Calculated properties

Ir7RhNi2 in P3m1
functional: HSE
mean atomic volume: 13 A^3/atom

CuPtCo2O4 in P2/c, at 2 GPa
functional: r²SCAN
mean atomic volume: 10 A^3/atom

Y-Au-Cu compound Y2AuCu in No. 26
functional: r²SCAN+D3(BJ)
mean atomic volume: 22 A^3/atom

VMo3SSe7 in No. 6
functional: rev-vdW-DF2
mean atomic volume: 20 A^3/atom

ordered In0.125Ga0.875Se0.875S0.125 in No. 156, at 4.5 GPa
functional: r²SCAN+D3(BJ)
mean atomic volume: 22 A^3/atom

ordered ReCoPdGa0.5Al0.5 in No. 115
functional: HSE
remark: doubtful
mean atomic volume: 14 A^3/atom

Ga4As3Bi in No. 38, Pm order
functional: r²SCAN
mean atomic volume: 25 A^3/atom

Cs2HfClBr5 in No. 107
functional: TPSSh
mean atomic volume: 39 A^3/atom

C12H12S4 in No. 14
functional: LDA
mean atomic volume: 9 A^3/atom
measured: volume = 10.66 Å³/atom (296 K, diffraction)

Cr-Ru-Rh compound CrRu2Rh6 in No. 12, +2.4% biaxial strain in the (001) plane
functional: r²SCAN+rVV10
mean atomic volume: 14 A^3/atom

Au-Ag compound AuAg8 in No. 139
functional: GGA-PBEsol
mean atomic volume: 17 A^3/atom

Y-Mn-Co-Ga compound Y2Mn3CoGa4 in No. 115
functional: GGA-PBEsol
remark: not the ground state
mean atomic volume: 16 A^3/atom

TiW2S2Se4 in No. 156
functional: vdW-DF3-opt1
mean atomic volume: 20 A^3/atom

cubic Ba2BiTaO6 in No. 225
functional: GGA-PBEsol
mean atomic volume: 16 A^3/atom

Ni-Ag-In-Bi compound Ni2Ag2In5Bi in No. 156, +3% biaxial strain in the (0001) plane
functional: HSE
mean atomic volume: 22 A^3/atom

thallium gallium oxide (TlGaO2) in No. 46
functional: r²SCAN
mean atomic volume: 16 A^3/atom

barium nickel copper arsenide (Ba2NiCuAs2) in No. 187
functional: HSE
mean atomic volume: 25 A^3/atom

niobium titanium bismuth antimonide (Nb2Ti2BiSb) in No. 107
functional: r²SCAN-L
mean atomic volume: 21 A^3/atom

iron yttrium oxide (Fe2YO) in No. 74, -1% uniaxial strain along [010]
functional: GGA-PBEsol
mean atomic volume: 14 A^3/atom

Ce-Ni compound CeNi in No. 63, +0.5% uniaxial strain along [010]
functional: r²SCAN
mean atomic volume: 20 A^3/atom

LaPt2Ge2 in I4/mmm
functional: PET-OMat-S (machine-learned potential)
mean atomic volume: 20 A^3/atom

Zr-Ti-Co-In compound ZrTiCoIn in No. 99
functional: GGA-PBEsol
mean atomic volume: 17 A^3/atom

Nb-V-Rh compound NbV3Rh12 in No. 229
functional: GGA-PBEsol
mean atomic volume: 14 A^3/atom

PbSiGe6 in No. 82, -2.25% biaxial strain in the (110) plane
functional: r²SCAN
mean atomic volume: 24 A^3/atom